Calculated properties

CdHgTe4Zn2 [No. 8], uniaxially strained by -1% along [100] / hybrid DFT (HSE06) / lowest optical phonon at the zone centre (negative if imaginary): 27.15 cm⁻¹
Be3ZnS3Te [R3m] / DFT (PBEsol) / computed smallest direct gap: 1.446 eV
Ba2O6RuTl [No. 225] / v2-sregTM (remark: not the ground state) / largest spin moment on one atom: 1.958 μB
CoSi2 [No. 140] / GFN1-xTB (tight binding) / volume: 13 Å³/atom; vs lab value: CoSi2 (Fm-3m): volume = 12.87 Å³/atom (diffraction)
Hf2PtSSe5 [P3m1], at 4 GPa / rev-vdW-DF2 / density of states within about 0.2 eV of the Fermi level: 0.106 states/eV per atom
AlAs2Ga3Sb2 [No. 25], biaxially strained by +0.8% in the (100) plane / DFT (PBEsol) / lowest optical phonon at the zone centre (negative if imaginary): 49.49 cm⁻¹
LiLuS2 [No. 164] / SevenNet-0 (machine-learned potential) / volume: 20 Å³/atom
Rh2Zn [No. 227] / vdW-DF-cx / density of states within about 0.2 eV of the Fermi level: 1.122 states/eV per atom